First-principles data

[r²SCAN+U+rVV10] CoTl3Cl5 (space group No. 17): theoretical energy band gap = 2.9 eV
[HSEsol] PdCs2Br5 (space group No. 139): theoretical energy band gap = 0.8 eV
[r2SCAN] Ag2Na (space group No. 227): theoretical energy band gap = 0.0 eV [experiment: band gap 0 eV (a metal, no gap)]
[HSE06] GeSiS4 (space group No. 23): theoretical energy band gap = 3.3 eV
[HSE06] Li2SrSnS4 (space group I-42m): theoretical energy band gap = 3.6 eV [experiment: band gap 3.1 eV (tetragonal)]
[r2SCAN] V2LaCaO6 (space group No. 155): theoretical energy band gap = 0.0 eV
[HSE06] ZrYO2N (space group No. 15): theoretical energy band gap = 3.5 eV
[r²SCAN+U] CoAcO3 (space group No. 74): theoretical energy band gap = 0.0 eV
[HSE06] alpha-CsReO4 (space group I41/amd): theoretical energy band gap = 5.9 eV
[HSE06] BiSb3O4Br4 (space group No. 38): theoretical energy band gap = 2.5 eV
[HSE06] Bi2Mg2Ba (space group No. 164): theoretical energy band gap = 1.1 eV
[HSE06] CoCu2Ba2O2S2 (space group No. 139): theoretical energy band gap = 2.4 eV
[r2SCAN] Mn4Cu3SrO12 (space group No. 204): theoretical energy band gap = 0.3 eV
[an optimally tuned hybrid with spin-orbit coupling] Pb2InSbO6 (space group R3): theoretical energy band gap = 3.3 eV
[HSE06] MgLiNaO2 (space group No. 156): theoretical energy band gap = 4.6 eV
[evGW0] barite-type BaSeO4: theoretical energy band gap = 7.9 eV
[r²SCAN+U] Fe2O3 (space group R-3): theoretical energy band gap = 2.0 eV [experiment: Fe2O3 (α): band gap 2.2 eV (300 K, indirect)]
[HSE06] PdF2 (space group No. 141): theoretical energy band gap = 3.4 eV
[r²SCAN+rVV10] alpha-CoNaO2: theoretical energy band gap = 1.8 eV
[HSE06] NaAu2P (space group I41/amd): theoretical energy band gap = 1.2 eV
[HSE06] Ca2SeBr2 (space group No. 164): theoretical energy band gap = 4.2 eV
[r2SCAN] TiFeGe (space group Pnma), no spin: theoretical energy band gap = 0.0 eV
[r²SCANh] ZnBe3O4 (space group P-43m): theoretical energy band gap = 6.1 eV
[HSE06] AcRa2SbO6 (space group No. 4): theoretical energy band gap = 4.6 eV
[DD-r²SCANH] Li2CO3 (space group No. 152): theoretical energy band gap = 10.6 eV [experiment: Li2CO3 (C2/c): optical gap 7.5 eV (roughly, between 7.1 and 7.6 eV by the onset's assumed shape, at 295 K, by reflection electron energy loss spectroscopy)]
[HSE06] Cs2ThI3Cl3 (space group P1): theoretical energy band gap = 4.4 eV
[HSE06] Cs5I4Br (space group No. 83): theoretical energy band gap = 4.9 eV
[HSE06] CdKP7 (space group No. 150): theoretical energy band gap = 2.8 eV
[r2SCAN] GaPt4Co3 (space group No. 123): theoretical energy band gap = 0.0 eV
[HSE06] Sr3Ba2O5 (space group No. 139): theoretical energy band gap = 3.5 eV
[HSE06] MgZnC2N4 (space group No. 166): theoretical energy band gap = 4.2 eV
[r²SCAN+rVV10] Ba2GeP2 (space group No. 14): theoretical energy band gap = 0.7 eV